First-principles data

[PET-OMAD-S (machine-learned potential)] KRbH₂ in P4/mmm: Hill shear modulus = 9.84 GPa, Hill-averaged Young's modulus = 24.01 GPa, elastic stiffness constant C11 = 26.75 GPa, elastic stiffness constant C12 = 10.12 GPa, elastic stiffness constant C13 = 6.06 GPa, elastic stiffness constant C33 = 30.56 GPa
[DFT-PBEsol] YSi₂ in P6/mmm: lattice constant a = 4.070 angstrom, c = 3.889 angstrom, crystal density = 4.319 g/cc, average nearest-neighbor distance = 2.583 angstrom, shortest center-to-vertex distance in the Y coordination polyhedron = 3.050 angstrom, maximum distance from Y to its first-shell neighbors = 3.050 angstrom [observed: a = 3.83, c = 4.14 Å (diffraction), density 4.265 g/cm³ (hexagonal, X-ray)]
[PET-OMAD-S (machine-learned potential)] chalcopyrite GaCuSe₂, under biaxial strain of -1.6% in the (001) plane: strain energy = 2.579 meV/atom, direction-averaged in-plane stress σip (positive for tension) = -1.209 GPa
[DFT-PBE] HfGeO₄ in Cmmm: crystal density = 7.743 g/cc, average nearest-neighbor distance = 1.959 angstrom, lattice constant a = 6.564 angstrom, b = 6.700 angstrom, c = 3.074 angstrom
[PET-MAD-S 1.6 (machine-learned potential)] AuAgB₄C₄ in P2/m: formation energy per atom = 0.24 eV atom⁻¹
[DFT-PBE] LiHTa₂O₆ in R3: theoretical band-gap energy = 3.51 eV
[DFT-r2SCAN] Al₃Ag in Cmmm, +1.6% axial strain in the [010] direction: density of electronic states g(E) within roughly 0.2 eV on either side of the Fermi level = 0.329 states/eV per atom
[DFT-PBEsol] Ti₂ZrO₆ in C2, under biaxial strain of -1.5% in the (100) plane: lattice constant a = 10.34 angstrom, b = 5.643 angstrom, c = 6.311 angstrom, crystal density = 2.553 g/cc, average nearest-neighbor distance = 1.823 angstrom, shortest center-to-vertex distance in the Zr coordination polyhedron = 1.954 angstrom [observed: unstrained Ti2ZrO6 (srilankite, Pbcn): density 4.77 g/cm³]
[AM05] Zr₂P₂ClBr, 2D sheet, biaxial in-plane strain ε = +1%: theoretical smallest direct gap = 0.962 eV
[DFT-PBE] V₂NbSi₆ in C2/m: density of electronic states g(E) within roughly 0.2 eV on either side of the Fermi level = 0.391 states/eV per atom
[rev-vdW-DF2] AuIrMo₆ in Pm3̄, ε_biax = +3% in the (110) plane, all other strains zero: density of electronic states g(E) within roughly 0.2 eV on either side of the Fermi level = 1.135 states/eV per atom
[DFT-PBEsol] TiHfLaKO₆ in Pmm2, under biaxial strain of +1.2% in the (100) plane: maximum distance from O to its first-shell neighbors = 2.160 angstrom, lattice strain perpendicular to the (100) planes = -0.662 %
[AM05] Ni₂GeSi in P4/mmm (remark: doubtful: it relaxed to a cell whose proportions differ from the given one's by over 8%): density of electronic states g(E) within roughly 0.2 eV on either side of the Fermi level = 0.416 states/eV per atom, ⟨vF⟩ = 5.768 10⁵ m/s
[GLLB-SC] MoWSe₄ in P6̄m2, under biaxial strain of +1% in the (0001) plane: theoretical smallest direct gap = 1.443 eV [observed: unstrained MoWSe4 (alloy, P63/mmc): smallest direct gap 1.56 eV (optical absorption at room temperature)]
[DFT-PBEsol] NbTaO₅ in Pm, under biaxial strain of +1% in the (001) plane: strain energy = 3.641 meV/atom, direction-averaged in-plane stress σip (positive for tension) = 4.573 GPa
[DFT (LDA)] HgPb₃S₂Se₂ in Cm: hole effective mass (harmonic mean over directions) = 0.465 m_0
[DFT-PBEsol] Zn₄CdS₅ in R3m: hole effective mass (harmonic mean over directions) = 0.511 m_0
[AM05] AlGaInN₃ in P3m1, P = 6 GPa: theoretical smallest direct gap = 0.988 eV
[DFT-r2SCAN] TaW4Ru3 in P4/mmm: mean atomic volume = 15.4 Å³ per atom
[DFT-PBE] AlGaIn₂P₄ in R3m: CBM effective mass = 0.10 m_0
[DFT-PBEsol] tetragonal rutile SnO₂, under biaxial strain of +1.6% in the (001) plane: lowest zone-center optical phonon frequency (negative if imaginary) = 117.6 cm^-1
[rev-vdW-DF2] 2H-PbI₂, under biaxial strain of +1.5% in the (0001) plane (remark: without LO-TO splitting): highest-frequency Γ mode without LO–TO splitting = 107 cm^-1 [observed: PbI2 (layered hexagonal, P-3m1): highest zone-centre phonon 94.1 cm⁻¹ (film, 300 K, Raman)]
[PET-OMat-S (machine-learned potential)] Sn2GeSi in P-4m2, -1.5% biaxial strain in the (001) plane, other dimensions held (remark: without LO-TO splitting): highest-frequency Γ mode without LO–TO splitting = 333 cm^-1
[SCAN] Cs₂SiF₆ in Fm3̄m, lattice fixed to that of Tl₂SiF₆ (remark: doubtful): hole effective mass (harmonic mean over directions) = 6.801 m_0